Within SCAN, a (0001)-cut slab of Al2O3 (approx. thickness 9 Å, Sc instead of the outermost Al) is found to have a valence band maximum below the vacuum level of 3.03 eV. Within DFT (PBE), Cu3Sn (P63/mmc) is found to have an atomic volume of 14.7 Å^3/atom. In experiments on Cu3Sn (Cmcm), the volume is 14.29 Å³/atom (293 K, diffraction). Within DFT (r2SCAN), the (100) surface of MgCd2Zn3O6 (C2) (15.2 Å film) is found to have a CBM depth below vacuum of 4.73 eV. Ta2ZrC3 (P-3m1) was studied in vdW-DF-cx, where its D(E) averaged from about 0.2 eV below to about 0.2 eV above E_F equals 0.284 states/eV per atom. Within HSE06@PBE, Rb substituting for K (8-fold site) in K3TaO8 (I-42m) (1 in 6) is found to have a calculated largest energy gap near the Fermi level of 5.668 eV and a calculated ε(lowest unoccupied) − ε(highest occupied) of 5.668 eV. Within DFT (PBE), InGa3PBiSb2 (Cm) is found to have a ρ of 5.620 g/cc, an average nearest-neighbor distance of 2.587 angstrom, a cell parameter a of 8.793 angstrom, a lattice parameter b of 8.783 angstrom, a c lattice constant of 6.179 angstrom and a lattice parameter β (conventional cell) of 90.41 °. Within DFT (PBEsol), AlGaMnCr3 (P4mm) is found to have a lowest Γ-point phonon frequency excluding acoustic modes (imaginary reported as negative) of 150.6 cm^-1. ordered Ge0.25Si0.75 (11-20) (P3m1) (9.6 Å film with H-terminated surfaces) was studied in PBE0@PBE, where its CBM depth below vacuum equals 2.79 eV. A sheet of IrRhAs2I2 was studied in DFT (PBE) (remark: doubtful: the cell and its end members may not have kept one structure), where its mixing energy relative to isostructural RhAsI and IrAsI sheets equals -8.419 meV atom⁻¹. Within DFT (PBE), a gallium-for-magnesium substitution in MnMgTe2 (P-4m2) (1 out of 8) is found to have an energy of substitution of 1.57 eV. Within DFT (r2SCAN), TiNbGe4 (F222) is found to have a D(E) averaged from about 0.4 eV below to about 0.4 eV above E_F of 0.339 states/eV per atom. The (001) surface of NiCr2Te4 (C2/m) (17.9 Å film) was studied in WC, where its DOS(E_F) equals 0.768 states/eV per atom, its spin polarization near the Fermi level equals 14.69 % and its max. atomic spin moment m_s equals 3.670 μ_B. Within WC, a nickel-for-cobalt substitution in fluorite-type CoSi2 (1 out of 8) (remark: doubtful: it includes the strain energy of another functional's geometry) is found to have an energy of substitution of 0.05 eV. NbTaAgLiO6 (R3) was studied in DFT (PBEsol), where its E_form equals -2.30 eV atom⁻¹. A sheet of HfSnS4 (C2/m) (2 layers) was studied in DFT (r2SCAN), where its valence band maximum below the vacuum level equals 6.87 eV. InCdNiLi (F-43m) was studied in PW91, where its D(E) averaged from about 0.2 eV below to about 0.2 eV above E_F equals 0.391 states/eV per atom and its mean magnitude of the group velocity on the Fermi surface equals 8.497 10⁵ m/s.